Computed values

CsCl-type ScMg was studied in GGA-PBEsol, where its net magnetic moment μ equals 0.00 Bohr magnetons per atom.
monoclinic Sc2S3 (C2/m) was studied in HSE, where its theoretical energy band gap equals 1.93 eV. In the lab, Sc2S3 (Fddd) shows a band gap of 2.8 eV.
Within DFT-LDA, monoclinic KSCl5 (C2) is found to have a reflectivity at 58.4 nm (TDDFT) of 6.2 %, a reflectivity at 30.4 nm (TDDFT) of 0.38 %, a TD-DFT optical penetration depth δp at λ = 58.4 nm of 11.1 nm, a TD-DFT optical penetration depth δp at λ = 30.4 nm of 149.0 nm and an attenuation length at λ = 30.4 nm normalized to its value at λ = 58.4 nm of 13.4.
orthorhombic AgCuI2 (Pccm) was studied in r2SCAN, averaged at 300 K, where its ⟨mh*⟩ equals 1.11 mₑ.
trigonal Nb2CH (P3m1) was studied in GGA-PBEsol, where its product λ⟨ω²⟩ of EPC constant and mean square phonon frequency equals 721 meV² and its ω_log equals 30.5 meV.
monoclinic Bi2ScSe4Br (C2/m) (temperature: 300) was studied in Boltzmann equation in PET-MAD, on a structure that the potential relaxed and DFT didn't, where its ratio of coherences' conductivity κC to total lattice thermal conductivity at 300 K (Boltzmann equation, machine-learned force field) equals 10 %, its four-phonon scattering fraction for heat-carrying phonons at 300 K (BTE, MLIP) equals 19 % and its MFP below which phonons contribute 50% of κ_lat at 300 K (ML potential, BTE) equals 4.9 nm.
Within r2SCAN+U, orthorhombic RaBaNi2O6 (Pmmn) is found to have a net magnetic moment μ of 0.00 Bohr magnetons per atom.
Within r2SCAN+rVV10, orthorhombic Rb2Zn3Te4 (C222) is found to have a static dielectric constant ε0 of 10.7.
orthorhombic MgMoB4 (Cmmm) was studied in r²SCAN, where its heat of formation equals -0.20 eV atom⁻¹.
orthorhombic YbGa (Cmcm) was studied in r²SCAN, where its V/N equals 24.0 Å³/atom. Measurements on YbGa (P4/mmm) find a volume of 22.97 Å³/atom (diffraction).
Within r²SCAN, trigonal NaGeIO6 (P312) is found to have a net magnetic moment μ of 0.00 Bohr magnetons per atom.
Within r²SCAN, tetragonal ScFeGa5 (P4/mmm) is found to have a r.m.s. velocity on the Fermi surface of 4.95 10⁵ m/s.
Within r²SCAN, FeOCl-type TiNBr is found to have an electron DOS mass of 1.27 mₑ, a minimum directional electron effective mass of 0.23 mₑ, a splitting between the lowest and next conduction bands at the conduction band minimum of 1.39 eV, a valence-band DOS effective mass of 1.15 mₑ, a lowest hole effective mass in any crystal direction of 0.21 mₑ and an energy separation to the next band at the valence band maximum of 0.20 eV.
Within DFT-LDA, MgBeCl4 (I-4) is found to have a TD-DFT optical penetration depth δp at λ = 30.4 nm of 386.4 nm, a TD-DFT optical penetration depth δp at λ = 58.4 nm of 12.7 nm, a reflectivity at 30.4 nm (TDDFT) of 0.25 %, a reflectivity at 58.4 nm (TDDFT) of 7.6 % and an attenuation length at λ = 30.4 nm normalized to its value at λ = 58.4 nm of 30.4.
trigonal Ba2YbPt2 (P-3m1) was studied in r²SCAN (remark: the magnetic order is undecided), where its net magnetic moment μ equals 0.05 Bohr magnetons per atom.
tetragonal CaAg2O4 (I4_1/a) was studied in HSE, where its heat of formation equals -0.82 eV atom⁻¹.
Within r2SCAN+rVV10, rhombohedral Ba3B2S6 (R-3c) is found to have a theoretical Kane energy at the minimum direct band gap of 0.02 eV.
hexagonal BaN6 (P6_3/m) was studied in r²SCAN, where its optical transmission window width above the lowest-energy plasmon equals 8.45 eV, its width of the spectral range with hyperbolic behavior equals 0.29 eV, its CIELAB chroma C*ab equals 92, its L* colour parameter equals 74, its a* value equals 17 and its b* equals 90.
Within r²SCAN, tetragonal LiCu3Te2 (I-42d) is found to have a D_calc of 6.41 g/cm3 and a cohesive energy (E_coh) of 3.19 eV atom⁻¹.
monoclinic RbBeNbO4 (P2_1) was studied in r²SCAN, where its net magnetic moment μ equals 0.00 Bohr magnetons per atom.
trigonal K2Pb7 (P-3m1) was studied in r²SCAN, where its D_calc equals 8.07 g/cm3, its E_compound − E_competing phases equals 21 meV per atom, its cohesive energy (E_coh) equals 2.56 eV atom⁻¹ and its electronic DOS g(EF) equals 0.40 per eV per atom.
trigonal Ti3SiN2 (P-3m1) was studied in r²SCAN, where its net magnetic moment μ equals 0.00 Bohr magnetons per atom.
Within r²SCAN, rhombohedral LiSbSe2 (R-3m) is found to have a heat of formation of -0.70 eV atom⁻¹.
Within r2SCAN+rVV10, monoclinic IrTeCl (C2/m) is found to have a heat of formation of -0.45 eV atom⁻¹.